[r2SCAN+SOC] Pt [Fm-3m] (remark: doubtful): density of states within about 0.4 eV of the Fermi level = 1.324 states/eV per atom
[DFT (r2SCAN)] Ti₄Si₃Ge [No. 69], As replacing Si (AsSi) (next to 2 Ge, 2 Si and 8 Ti), 16.7% As substitution: density of states within about 0.4 eV of the Fermi level = 0.550 states/eV per atom
[PET-OMat-S (machine-learned potential)] Fe6Sn3Si2Ge [P-6m2]: formation energy = -0.06 eV/atom
[rev-vdW-DF2] black As, two-dimensional structure, N = 2 layers: ionization potential = 4.44 eV
[WC] TaMoTe₃Se, two-dimensional structure (remark: doubtful): work function = 5.24 eV
[DFT-LDA] Li₂VMoO₄ [No. 12], (010) surface, slab thickness = 5.5 Å: work function = 3.51 eV
[DFT-LDA] CoAgCu₃ [No. 44]: magnetic moment = 0.35 μB/atom
[HSE03] In₃Ga₃AlBN₈ [No. 8]: theoretical band gap = 1.49 eV
[MACE-MPA-0 (machine-learned potential)] Mg₅CdSe₄S₂ [No. 8]: volume = 26.3 Å³/atom
[DFT (PBE)] Ag₂O [No. 134], As replacing O (AsO), -1.6% biaxial strain in the (001) plane, 1/8 doping: substitution energy = 1.52 eV
[DFT (r2SCAN)] InGaAl2Sb2As2 [Pm]: theoretical band gap = 0.54 eV
[DFT (PBE)] IrNiSi₂ [No. 25], neutral antisite Ni on the Si sublattice (NiSi) (next to 2 Ir, 4 Ni and 6 Si), simulation box of 32 atoms: density of states within about 0.4 eV of the Fermi level = 0.392 states/eV per atom
[DFT-LDA] GeSi₃ [No. 156], neutral vacant Si site (VSi) (next to 3 Ge and 1 Si), (0001) biaxial strain ε = -1.5%, 36-atom cell, Si-rich limit (remark: doubtful: it includes the strain energy of another functional's geometry): formation energy = 2.78 eV
[DFT (PBE)] PbSn₄Se₅ [No. 139], (100) surface, slab thickness = 4.3 Å: surface energy = 0.14 J/m2
[DFT (PBE)] HfVO₄ [No. 109], (110) surface, slab thickness = 4.7 Å: ionization potential = 4.81 eV
[DFT (PBE)] HfSnO₄ [No. 14], (010) surface, slab thickness = 4.8 Å: theoretical band gap = 2.40 eV
[DFT (PBE)] Ga₄AlSb₅ [No. 44], (100) surface, slab thickness = 6.6 Å: ionization potential = 4.67 eV
[DFT (r2SCAN)] NbMo₃S₈ [No. 44] (remark: doubtful): density of states within about 0.4 eV of the Fermi level = 0.228 states/eV per atom
[DFT (PBEsol)] LaFe₂AsN [No. 63], (100) surface, slab thickness = 7.7 Å (remark: doubtful): work function = 3.73 eV
[vdW-DF-C09] MgZnO2 [P4/mmm]: volume = 9.7 Å³/atom
[DFT (PBEsol)] NaNbO₃ [No. 161], (112̄0) surface, slab thickness = 8.2 Å: surface energy = 1.05 J/m2
[HSE06@PBE] BiSbTe₃ [No. 160], two-dimensional structure, N = 2 layers: theoretical smallest direct gap = 0.731 eV
[hybrid DFT (HSE06)] Zn2NCl [R3m], sheet, 2 layers: theoretical band gap = 0.84 eV [experiment: bulk Zn2NCl (Pna21): band gap = 3.21 eV]
[TPSS] SnC [No. 156], N replacing C (NC) (site 1 of 5), 6.67% N substitution (remark: doubtful: the moment doesn't fit the electron count, so bands are partly filled on this k-mesh): net spin moment of the cell = 0.588 μB, largest spin moment on one atom = 0.044 μB